First-principles data

[DFT (PBEsol)] ditantalum carbide, (112̄0) slab, approximately 8 Å thick, with Zr on the outermost Ta sites: workfunction = 3.1 eV
[DFT-LDA] zinc blende Si₀.₅Ge₀.₅ (F4̄3m): V/N = 21 Å3/atom
[PET-OMat-S (machine-learned potential)] L12 Ni₃Mn (Pm3̄m): E_form = -0.1 eV atom⁻¹
[DFT (r2SCAN)] Sc₃Y₂N₅(010) slab (Immm), 7.0 Å thick layer: ionization potential (IP) = 3.4 eV
[DFT (PBE)] LuF3 (P-3m1), Cd substituting for Lu, under +1.2% of biaxial strain in the (0001) plane, 1 in 9: highest spin moment of any atom = 0.078 Bohr magnetons
[LAK] Zn₃Mg₃S₂Se₄ (P4̄m2): calculated widest band gap in the vicinity of the Fermi level = 3.020 eV, calculated E_gap (HOMO-LUMO) = 3.020 eV
[PBE+D3(BJ)] InSbSeTe₂ (Cm), neutral missing tellurium atom (VTe) (site 2 of 4), 30-atom cell, chemical potentials of the pure elements: ΔEf = 1.6 eV
[PBE+D3(BJ)] Cd₂RbCsBr₆ (Fm3̄m): V/N = 34 Å3/atom
[AM05] PbSn₂Ge₈Si₃ (Cm) (remark: doubtful: it includes the strain energy of another functional's geometry): alloy formation enthalpy from the Cm parent compounds Sn₃Ge₈Si₃ and Pb₃Ge₈Si₃ = 0.810 meV atom⁻¹
[vdW-DF-cx] chalcopyrite ZnSnP2 (I-42d), (110) surface, 7.9 Å film: γ_surf = 0.9 J m⁻²
[DFT (PBEsol)] WZ aluminium arsenide(101̄0) slab, 3.5 Å thick layer: ionization potential (IP) = 5.6 eV [observed: AlAs (F-43m): ionisation energy 6 eV]
[GFN1-xTB (tight binding)] Al₅GaAs₅P (Pm): GH = 30.10 GPa, modulus of elasticity (Hill average) = 78.38 GPa, highest Gamma-point phonon wavenumber of the calculated cell = 410.9 cm^-1, alloy formation enthalpy from the Pmm2 parent compounds GaAl₅As₆ and GaAl₅P₆ = -11.99 meV atom⁻¹
[DFT (PBEsol)] HgCd₂S₃ (I4̄m2), copper-for-mercury substitution (CuHg), 1 of 5 replaced (remark: doubtful: the moment doesn't fit the electron count, so bands are partly filled on this k-mesh): cell spin magnetic moment = 0.718 Bohr magnetons, highest spin moment of any atom = 0.202 Bohr magnetons
[DFT-LDA] GaIn₂P₃(010) slab (Imm2), 12.1 Å thick layer: γ_surf = 0.8 J m⁻²
[DFT (PBEsol)] CuPt-ordered In₀.₅Ga₀.₅As (R3m), carbon-for-arsenic substitution (CAs) (next to 1 Ga and 3 In), 1 of 14 replaced: substitution energy E_sub = 2.5 eV
[MACE-MPA-0 (machine-learned potential)] ZnMg₂O₃(100) slab (C2/m), 19.2 Å thick layer: γ_surf = 0.7 J m⁻²
[DFT (PBEsol)] NiPtRu₂ (Cm): V/N = 13 Å3/atom
[HSEsol] boron nitride (P6̄m2): calculated direct gap Eg,dir = 5.792 eV [observed: BN (hexagonal (layered), P63/mmc): smallest direct gap 6.42 eV (film, 300 K, photocurrent excitation spectroscopy)]
[PBE+D3(BJ)] 3R-MoSSe, 2D sheet, layer number N = 1: cleaving energy = 0.6 J m⁻²
[DFT (PBE)] PtTiSe₂Te₂, antimony-for-tellurium substitution (SbTe) (next to 3 Ti) in a sheet, 1 of 8 replaced: density of electronic states g(E) within roughly 0.4 eV on either side of the Fermi level = 0.372 states/eV per atom
[HSE06@PBE] SnSeS (P1), 2D sheet, number of layers: 2 (remark: doubtful): electron affinity = 5.1 eV
[PET-OMat-S (machine-learned potential)] enargite-type copper(I) tetrathiophosphate, neutral copper antisite on the sulfur site (CuS) (site 1 of 3), 32-atom cell, chemical potentials of the pure elements: ΔEf = 2.5 eV
[SevenNet-0 (machine-learned potential)] NiCoFe (I4mm) (remark: doubtful: it relaxed to a cell whose proportions differ from the given one's by over 8%): C44 = 65.57 GPa
[PBE+D3(BJ)] ordered In₀.₅Ga₀.₅N(112̄0) slab (P3m1), 6.7 Å thick layer (remark: doubtful: it includes the strain energy of another functional's geometry): γ_surf = 1.7 J m⁻²
[DFT (PBEsol)] PbSiGe2 (R3m), Ga substituting for Si, 1 in 7: lattice parameter a = 4.156 angstrom, cell length c = 20.90 angstrom, average nearest-neighbor distance at the 4-coordinate dopant site = 2.507 angstrom, relative change in mean atomic volume = 0.075 %
[RPBE] Cd₂Mg₂Se₃Te(112̄0) slab (P3m1), 11.0 Å thick layer: electron affinity = 3.7 eV
[DFT (PBEsol)] KLaHf2O6 (I-42m): lattice parameter a = 5.688 angstrom, cell length c = 8.323 angstrom
[hybrid DFT (HSE06)] GeSnO4 (P21/c), neutral Sn vacancy, 36-atom cell (remark: doubtful): calculated widest band gap in the vicinity of the Fermi level = 0.727 eV
[HSE06@PBE] Zr2Rh2BiSb (R3m), (11-20) surface, 9.0 Å film: ionization potential (IP) = 4.0 eV
[rVV10] nickel thiophosphate (C2/m), neutral missing sulfur atom (VS) (site 2 of 2), 30-atom simulation cell: cell spin magnetic moment = 0.000 Bohr magnetons, highest spin moment of any atom = 1.165 Bohr magnetons
[DFT (PBEsol)] VSc₂(112̄0) slab (P6̄m2), 11.7 Å thick layer: γ_surf = 1.6 J m⁻²
[CHGNet 0.3.0 (machine-learned potential)] AgCo(112̄0) slab (P6̄m2), 4.1 Å thick layer: γ_surf = 0.9 J m⁻²